Computed values

Calculations on tetragonal rutile stannic oxide with PBE0 (remark: without LO-TO splitting) yield a top zone-centre optical mode of 778 cm^-1. In experiments on SnO2 (P42/mnm), the highest zone-centre phonon is 779.2 cm⁻¹ (rutile, powder, Raman). Calculations on rhombohedral bismuth(III) telluride in No. 166 (structure relaxed with r2SCAN+D4) with DFT (r2SCAN) (remark: of the electrons alone, at long wavelengths) yield an optical index n of 4.80 and a double refraction of 1.08. As measured, Bi2Te3 (R-3m) has a refractive index of 9.2. Calculations on Cu6Sn5 in C2/c with rev-vdW-DF2 yield a lattice constant a of 11.064 Å, a lattice parameter b of 7.332 Å, a c-axis lattice parameter of 9.907 Å and a lattice parameter β of 98.66 degrees. In experiments on Cu6Sn5 (C2/c), a = 11.022, b = 7.282, c = 9.827 Å (on the paper's own axes). Calculations on trigonal TlAgSe2 in No. 162 with BEEF-vdW yield a formation energy per atom of 0.09 eV atom⁻¹. Calculations on alpha-germanium monotelluride with MS2 yield a volume per atom of 26.0 A^3/atom. When GeTe (Fm-3m) is measured, the volume is 26.81 Å³/atom (diffraction). Calculations on perovskite YTiO3 in No. 62 with BEEF-vdW (remark: without LO-TO splitting) yield a top zone-centre optical mode of 503 cm^-1. Measurements on it find a highest zone-centre phonon of 650 cm⁻¹ (single crystal, 80 K, polarized Raman scattering). Calculations on α-NaFeO2-type KBiSe2 with MS2 yield a theoretical minimum direct band gap of 1.73 eV. Measurements on KBiSe2 (alloy, Fm-3m) find a band gap of 0.84 eV (diffuse reflectance). With DFT (PBEsol), we obtain for orthorhombic ytterbium(II) chloride in No. 61 a formation energy per atom of -2.31 eV atom⁻¹. Experimentally, it has a formation enthalpy of -799.1 kJ/mol (orthorhombic, 298 K). With rVV10, we obtain for tetragonal lead titanium oxide a volume per atom of 13.6 A^3/atom. In experiments on it, the volume is 12.62 Å³/atom (298 K, diffraction). With rev-vdW-DF2, we obtain for NiNb2O6 in Pbcn a theoretical electronic band gap of 1.23 eV. When NiNb2O6 (Pbcn) is measured, the band gap is 2.2 eV (columbite-type orthorhombic). Calculations on fluorite calcium fluoride with PBE+D3 yield a TO(Γ) frequency of 243 cm^-1. As measured, CaF2 (Fm-3m) has a zone-centre TO phonon of 261 cm⁻¹ (cubic, 298 K). With rev-vdW-DF2, we obtain for CsCl-type cesium auride a lattice constant a of 4.240 Å. In the lab, it shows a = 4.258 Å (293 K, diffraction). With rev-vdW-DF2, we obtain for cubic scandium trifluoride a volume per atom of 16.5 A^3/atom. As measured, it has a volume of 16.15 Å³/atom (300 K, diffraction). Calculations on α-gadolinium metal with BEEF-vdW (remark: in its own antiferromagnetic order) yield a total magnetic moment per atom of 0.00 Bohr magnetons per atom. In experiments on it, the saturation moment per atom is 7.55 μB (bulk). With vdW-DF2, we obtain for braunite (Mn7SiO12) a formation energy per atom of -2.12 eV atom⁻¹. In experiments on it, the formation enthalpy is -4260 kJ/mol (braunite, 298.15 K). With DFT (PBE), we obtain for Bi2Ge3O9 in P63/m a lattice constant a of 7.098 Å and a c-axis lattice parameter of 10.199 Å. Measurements on it find a = 7.006, c = 9.786 Å (diffraction). With LAK, we obtain for paramelaconite (Cu4O3) a volume per atom of 12.5 A^3/atom. In experiments on it, the volume is 12.09 Å³/atom (diffraction). With vdW-DF-cx, we obtain for ZrB12 in Fm-3m a formation energy per atom of -0.24 eV atom⁻¹. With PBE0, we obtain for TmAu2 in I4/mmm a volume per atom of 20.1 A^3/atom. When TmAu2 (I4/mmm) is measured, the volume is 19.69 Å³/atom (diffraction). With revPBE, we obtain for tetragonal lanthanum oxybromide in No. 129 (remark: it relaxed far from the starting structure) a theoretical minimum direct band gap of 4.06 eV. Experimentally, it has an optical gap of 5.35 eV (powder, diffuse reflectance edge). Calculations on monoclinic KYbSiS4 in No. 4 with optB88-vdW yield a total magnetic moment per atom of 0.14 Bohr magnetons per atom. With SCAN, we obtain for K2Si4O9 in P63/m a theoretical minimum direct band gap of 5.87 eV. Calculations on hexagonal calcium zinc oxysulfide in No. 186 with vdW-DF3-opt2 yield a lattice constant a of 3.741 Å and a c-axis lattice parameter of 11.326 Å. Experimentally, CaZnOS (P63mc) has a = 3.757 Å (hexagonal). With revPBE, we obtain for ScOs2 in P63/mmc a volume per atom of 16.9 A^3/atom.